Calculations on ordered In0.375Ga0.5Al0.125N (space group Pm) with PET-OMAD-S (machine-learned potential) yield a volume per atom of 12.8 Å³ per atom.
Calculations on Li2NaRh3S6 (space group R-3) with DFT-r2SCAN yield a harmonic average of the effective mass of holes over crystal directions of 1.332 m0.
With DFT-r2SCAN, we obtain for CoNi5PdPt (space group P4/mmm) an electronic density of states near the Fermi level (within about 0.2 eV) of 0.980 states/eV per atom, a spin polarization near EF of -68.34 % and a largest single-site spin moment (m_max) of 2.083 Bohr magnetons.
With DFT-r2SCAN, we obtain for Cd2AuZn3 (space group R-3m) (-1% biaxial strain in the (0001) plane) a volume per atom of 16.9 Å³ per atom.
With DFT (LDA), we obtain for L12 GaPt3 (shear strain of +2.25% between the [110] and [001] directions) an electronic density of states near the Fermi level (within about 0.2 eV) of 0.643 states/eV per atom, a Fermi-surface average of vF of 3.512 10⁵ m/s, a ΔE vs. the undeformed cell of 2.764 meV/atom and a τ_shear of 2.622 GPa.
With DFT-HSE06, we obtain for GaO4V (space group P2/c) a strong optical absorption onset E_onset at 10 μm⁻¹ of 3.301 eV, a reflectance (589 nm) of 21.26 %, an index of refraction at 589 nm of 2.711, a k (589 nm) of 0.000, an index of refraction at 193 nm of 2.141 and a k (193 nm) of 1.279.
With MACE-MPA-0 (machine-learned potential), we obtain for Cd5S3Se3Zn (space group P3m1) (-2.25% biaxial strain parallel to (10-10)) a ΔE vs. the undeformed cell of 5.726 meV/atom and a direction-averaged in-plane stress σip (positive for tension) of -1.492 GPa.
Calculations on MnNb2Zr (space group P4/mmm) ([110] axis strained uniaxially by +1.5%) with SevenNet-l3i5 (machine-learned potential) yield a ΔE vs. the undeformed cell of 0.897 meV/atom and a uniaxial stress σ (positive in tension) of 1.081 GPa.
Calculations on GeSnY (space group P63/mmc) with DFT-r2SCAN yield a ρ_calc of 6.258 g/cm3, an average nearest-neighbor distance ⟨dNN⟩ of 2.904 Å, an a of 4.652 Å, a c lattice constant of 7.935 Å and an average Sn-site bond length (3 nearest neighbors) of 2.686 Å.
Calculations on ordered Si0.125Ge0.875 (space group P-4m2) ([001] axis strained uniaxially by +1.5%) with DFT-PBEsol (remark: doubtful: the gap is so narrow that the bands may be crossed or inverted) yield a calculated lowest direct band-gap energy E_dir of 0.205 eV.
Calculations on ordered Ta0.75Nb0.25Ru (space group I4/mmm) with DFT (LDA) (remark: doubtful: it includes the strain energy of another functional's geometry) yield a formation energy per atom of -0.25 eV atom⁻¹.
Calculations on C8H18As2O4 (space group C2/m) with r²SCAN+D4 (remark: doubtful) yield a harmonic average of the effective mass of holes over crystal directions of 4.224 m0.
With sX-LDA, we obtain for BiCuO8W2 (space group P1) (under an applied pressure of 5 GPa) a calculated lowest direct band-gap energy E_dir of 2.299 eV. Measurements on BiCuO8W2 (P1) at ambient pressure find a smallest direct gap of 1.91 eV (powder, UV-visible absorption).
With MACE-MPA-0 (machine-learned potential), we obtain for GeZn2 (space group Fm-3m) an arithmetic mean of the Voigt and Reuss shear moduli of 6.58 GPa, an isotropic Young's modulus in the Voigt–Reuss–Hill (VRH) scheme of 19.04 GPa, an elastic constant C11 of 62.20 GPa, an elastic constant C12 of 59.68 GPa, an elastic constant C44 of 16.37 GPa and a Poisson's ratio (Voigt–Reuss–Hill average) of 0.448.
Calculations on PtS4Sn (space group Imma) with DFT-PBEsol yield a formation energy per atom of -0.45 eV atom⁻¹.
With DFT-r2SCAN, we obtain for GeIr3SiTi (space group P-6m2) (in the unit cell of TiNi3SiGe) an electronic density of states near the Fermi level (within about 0.2 eV) of 0.758 states/eV per atom.
Calculations on ordered In0.25Ga0.375Al0.375As (space group P3m1) (-0.8% biaxial strain parallel to (10-10)) with DFT-r2SCAN yield a ΔE vs. the undeformed cell of 1.500 meV/atom and a direction-averaged in-plane stress σip (positive for tension) of -1.204 GPa.
Calculations on C10H14O4Pt (space group P-1) (+0.5% biaxial strain parallel to (001)) with DFT-HSE06 (remark: doubtful) yield a harmonic average of the effective mass of holes over crystal directions of 2.020 m0.
Calculations on F6Li2MoNa (space group R-3) with r²SCAN+rVV10 (remark: doubtful: it includes the strain energy of another functional's geometry) yield a formation energy per atom of -2.95 eV atom⁻¹.
With DFT-HSE06, we obtain for PbMoO4 (space group I41/a) (at 16 GPa) a calculated lowest direct band-gap energy E_dir of 3.098 eV and a harmonic average of the effective mass of holes over crystal directions of 0.952 m0.
With DFT-PBEsol, we obtain for MnFeGe (space group Pmmn) (+2.4% biaxial strain in the (001) plane) a net spin moment of 1.61 Bohr magnetons per atom.
Calculations on Ag2AuGa6Ni3Pd3 (space group R3) with r²SCAN+rVV10 yield an electronic density of states near the Fermi level (within about 0.4 eV) of 0.452 states/eV per atom.
With PBEsol+DMFT, we obtain for AuMgRuTa (space group F-43m) a largest screened d-shell local moment in the paramagnetic phase of 0.192 Bohr magnetons, a largest instantaneous d-shell moment m_inst of 1.456 Bohr magnetons and a mass enhancement factor of 1.119.
Calculations on CuNOTh (space group P4/nmm) with DFT-PBEsol yield a volume per atom of 12.6 Å³ per atom.
Calculations on C2INO (space group P-1) with r²SCAN+D3(BJ) yield a harmonic average of the effective mass of holes over crystal directions of 1.748 m0.
Calculations on ordered Sn0.5Si0.5O2 (space group Cc) (shear strain of +4.5% between the [001] and [010] directions) with optB88-vdW yield a calculated lowest direct band-gap energy E_dir of 3.375 eV.
With r²SCAN-L, we obtain for BaMnO6Os (space group P312) (remark: doubtful: it includes the strain energy of another functional's geometry) a formation energy per atom of -1.90 eV atom⁻¹.
With vdW-DF-cx, we obtain for ClCs3F5Rh (space group Cm) (remark: doubtful) an electron band mass of 3.49 m0.
With DFT-r2SCAN, we obtain for Ca3ScNSb2 (space group Immm) a ρ_calc of 4.113 g/cm3, an average nearest-neighbor distance ⟨dNN⟩ of 2.617 Å, an a of 4.514 Å, a unit cell dimension b of 4.721 Å, a c lattice constant of 16.02 Å and an average Sc-site bond length (2 nearest neighbors) of 2.257 Å.
Calculations on As6GaIn5 (space group P3m1) with HSE06+D3(BJ) yield a calculated lowest direct band-gap energy E_dir of 0.339 eV.
With DFT-HSE06, we obtain for α-quartz GeO2 (space group P3121) ([1-100] axis strained uniaxially by +0.75%) an electron band mass of 0.42 m0.
Calculations on WSnS2Se2 (space group R3m) with rev-vdW-DF2 yield an electronic density of states near the Fermi level (within about 0.2 eV) of 0.305 states/eV per atom.